Formula & Symmetry & System & Functional & Remark & Result & experiment \\
\hline
C14 ScMn$_{2}$ & - & - & PBE+D3 & - & formation energy -0.20 eV/atom & - \\
Mg2Pb & Fm-3m & - & PET-OMat (a learned potential that was trained on PBE), at its own relaxed structure and not DFT's & - & mean atomic volume 27.5 A^3/atom & volume = 26.62 Å³/atom (diffraction) \\
orthorhombic zinc silicon nitride & - & - & HSE06+D3 & - & theoretical direct band gap 5.35 eV & - \\
cubic CaZrO3 & Pm-3m & - & PBE+D3 & - & lattice parameter a 4.114 Å & a = 4.02 Å (diffraction) \\
cubic rubidium calcium fluoride & - & - & r2SCAN0 & - & modulus of elasticity in shear (isotropic) 30.6 GPa; isotropic Young's modulus 77.8 GPa; ν (polycrystalline) 0.271; C$_{11}$ 125 GPa; C$_{12}$ 22.4 GPa; C$_{13}$ 22.4 GPa & shear modulus = 27.28 GPa (cubic perovskite, 298 K, Hill average of measured single-crystal elastic constants, ultrasonic pulse), Poisson's ratio = 0.27 (cubic perovskite, 298 K, Hill average of measured single-crystal elastic constants, ultrasonic pulse) \\
monoclinic indium tantalate & - & - & r2SCAN+D4 & - & modulus of elasticity in shear (isotropic) 76.9 GPa; isotropic Young's modulus 203 GPa; ν (polycrystalline) 0.323; C$_{11}$ 276 GPa; C$_{12}$ 160 GPa; C$_{13}$ 159 GPa & - \\
LaAgSb$_{2}$ & P4/nmm & - & r2SCAN+rVV10, corrected for spin-orbit coupling & - & formation energy -0.86 eV/atom & - \\
BaHgSe$_{2}$ & Pmc2$_{1}$ & - & r2SCAN meta-GGA & - & formation energy -1.34 eV/atom & - \\
SmK3As2S8 & C2/c & structure from r2SCAN with the rVV10 vdW correction & PBE0 & 4f levels left out & theoretical band gap 3.48 eV & band gap = 2.2 eV (UV/vis/NIR spectroscopy) \\
TbIG (terbium iron garnet) & - & - & BEEF-vdW & 4f moments left out & spin moment of iron 3.65 μ_B & - \\
Cs$_{2}$Hg$_{3}$S$_{4}$ & Ibam & - & RPBE & - & mean atomic volume 35.1 A^3/atom & volume = 29.19 Å³/atom (293 K, diffraction) \\
monoclinic zinc tungstate & - & - & HSE06, corrected for spin-orbit coupling & - & theoretical band gap 4.52 eV & - \\
Cs2AgSbCl6 double perovskite & Fm-3m & - & DFT-LDA & - & mean atomic volume 28.0 A^3/atom & volume = 30.32 Å³/atom (213 K, diffraction) \\
Cs2Hg3I8 & Cm & - & HSE06 hybrid DFT & it relaxed far from the starting structure & lattice parameter a 7.628 Å; cell length b 22.612 Å; β angle 109.03 degrees & - \\
L12-ordered Mn$_{3}$Ir & - & - & r2SCAN+D3 & - & mean atomic volume 13.7 A^3/atom & - \\
AlB2-type yttrium diboride & P6/mmm & - & vdW-DF-cx & - & mean atomic volume 12.0 A^3/atom & volume = 11.98 Å³/atom (diffraction) \\
barium copper sulfur fluoride (BaCuSF) & P4/nmm & - & RPBE & - & mean atomic volume 20.3 A^3/atom & - \\
B2 NiGa & Pm-3m & - & PBE+D3 & - & lattice parameter a 2.882 Å & a = 2.88 Å (CsCl type) \\
rock-salt uranium monoxide & - & - & GGA-PBE & - & spin moment of uranium 1.50 μ_B & - \\
fluorite-type terbium dioxide & - & valence configuration includes 4f & HSEsol & - & spin moment of terbium 6.61 μ_B & ordered moment = 6.25 μB (for Tb) \\
Pt$_{2}$B & P6$_{3}$/mmc & - & BEEF-vdW & - & mean atomic volume 13.2 A^3/atom & - \\
NdTe2 & P4/nmm & - & revTPSS & 4f levels left out & theoretical band gap 0.00 eV & band gap = 0.48 eV \\
aluminum (Al) & - & - & BEEF-vdW & - & lattice parameter a 4.022 Å & a = 4.04 Å (fcc, 298 K) \\
cesium tin iodide (CsSnI$_{3}$) & Pnma & - & B3LYP & it relaxed far from the starting structure & theoretical direct band gap 2.02 eV & - \\